First-principles data

Mn$_3$Fe [R$\bar{3}$m] was studied in DFT (r2SCAN), where its mean atomic volume equals 12.8 Å³/atom.
ZrC$_2$N$_4$ [C2/c] was studied in r2SCAN+rVV10, where its formation energy equals -0.63 eV per atom.
Within r2SCAN+rVV10, SnHg2Sc [P4/mmm] is found to have a formation energy of -0.36 eV per atom.
Within DFT (r2SCAN), a LuNi$_4$Sn$_2$(111) slab [I4/mcm] (nonmagnetic calculation) is found to have a specific surface energy of 1.46 J m-2.
MnPO4 [Pnma] was studied in DFT (r2SCAN), where its ρ$_{calc}$ equals 3.62 g/cc, its decomposition energy (negative if stable) equals 14 meV/atom and its atomization energy per atom equals 5.28 eV per atom. When MnPO4 (Pnma) is measured, the density is 3.4 g/cm³ (purpurite).
Sr$_3$VSb$_3$ [I$\bar{4}$m2] was studied in DFT (r2SCAN), where its mean atomic volume equals 35.3 Å³/atom.
The (10-17) surface of Ti4Mo2Fe7 [R-3m] was studied in DFT (r2SCAN), where its specific surface energy equals 2.76 J m-2.
Within DFT (r2SCAN), Ge$_2$B$_2$O$_7$ [P$\bar{1}$] is found to have a formation energy of -2.04 eV per atom.
PdAl$_2$O$_4$ [C2/m] was studied in DFT (r2SCAN), where its mean atomic volume equals 10.3 Å³/atom.
Within r2SCAN+rVV10, Th$_2$COTe [I$\bar{4}$m2] is found to have a formation energy of -2.05 eV per atom.
a Nb$_4$V$_{12}$BeB$_9$(001) slab [P4/mcc] was studied in DFT (r2SCAN), where its vacuum work function equals 4.73 eV.
Within r2SCAN+rVV10, CrS2 [P-3m1] is found to have a total magnetic moment per atom of 0.71 μB/atom.
Within DFT (r2SCAN), AuGaSiO$_5$ [Cmcm] is found to have a total magnetic moment per atom of 0.00 μB/atom.
Y$_2$PtAs$_2$ [P6$_3$/mmc] was studied in DFT (r2SCAN), where its mean atomic volume equals 22.2 Å³/atom.
Within DFT (r2SCAN), the (10-11) surface of TiAlSi2C3N [P3m1] (remark: may be polar) is found to have a specific surface energy of 2.29 J m-2.
Al$_3$NTe$_3$ [P4/m] was studied in r2SCAN+rVV10, where its total magnetic moment per atom equals 0.00 μB/atom.
Within DFT (r2SCAN), gamma2-Mn$_5$Al$_8$ is found to have a formation energy of -0.18 eV per atom. Experimentally, it has a formation enthalpy of -40.8 kcal/mol (298 K).
Within DFT (r2SCAN), LiHgPb$_2$ [P4/mmm] is found to have a ρ$_{calc}$ of 10.19 g/cc, a decomposition energy (negative if stable) of 54 meV/atom, an atomization energy per atom of 2.05 eV per atom and a N(E$_F$) of 0.34 per eV per atom.
Na$_2$Mn$_2$S$_3$ [C2/c] was studied in DFT (r2SCAN), where its total magnetic moment per atom equals 0.00 μB/atom.
Within r2SCAN+rVV10, Ag$_2$MnSe$_3$S [P3m1] is found to have a mean atomic volume of 20.7 Å³/atom.
Within DFT (r2SCAN), LiNO3 [P6122] is found to have a formation energy of -0.97 eV per atom. In the lab, LiNO3 (R-3c) shows a formation enthalpy of -482.9 kJ/mol (298.15 K, National Bureau of Standards evaluation of thermochemical measurements).
Within DFT (r2SCAN), NiIn$_4$C$_2$ [P$\bar{3}$] is found to have a formation energy of -0.05 eV per atom.
double perovskite CaMnTi$_2$O$_6$ [P4$_2$mc] was studied in r2SCAN+U, where its total magnetic moment per atom equals 0.00 μB/atom.
Within DFT (r2SCAN), AlTiTaN4 [I4/mmm] is found to have a formation energy of -1.24 eV per atom.
Within hybrid DFT (HSE06), HfO$_2$ [Pca2$_1$] is found to have a calculated lowest direct bandgap of 6.33 eV and a calculated band gap with SOC of 6.05 eV. When HfO2 (monoclinic, P21/c) is measured, the smallest direct gap is 5.61 eV (powder, 300 K, diffuse reflectance). When HfO2 (phase not stated) is measured, the band gap is 6.0 eV (gate oxide).
Within hybrid DFT (HSE06), ScOBr [Pmmn] is found to have a calculated E$_g$ of 4.81 eV.
Within DFT (r2SCAN), Be$_4$BN [I4$_1$/amd] is found to have a mean atomic volume of 7.1 Å³/atom.
Within DFT (r2SCAN), WRu [P6$_3$/mmc] (nonmagnetic calculation) is found to have a formation energy of 0.09 eV per atom.
Within DFT (r2SCAN), a MnCoAl$_2$(103) slab [P4/mmm] is found to have a specific surface energy of 1.99 J m-2.
PaMnCoSi$_2$ [P4/nmm] was studied in DFT (r2SCAN), where its formation energy equals -0.62 eV per atom.
MnFe$_3$N$_4$ [P$\bar{4}$3m] was studied in DFT (r2SCAN), where its largest atom-resolved magnetic moment equals 3.14 Bohr magnetons, its magnetisation μ$_{0M}$ equals 0.10 T, its Fermi-level spin polarization magnitude equals 62 % and its min(E$_{non}$-FM) − E$_{FM}$ equals -241.2 meV per magnetic atom.
Within vdW-DF-cx, GeTe [R$\bar{3}$m] is found to have a total magnetic moment per atom of 0.00 μB/atom.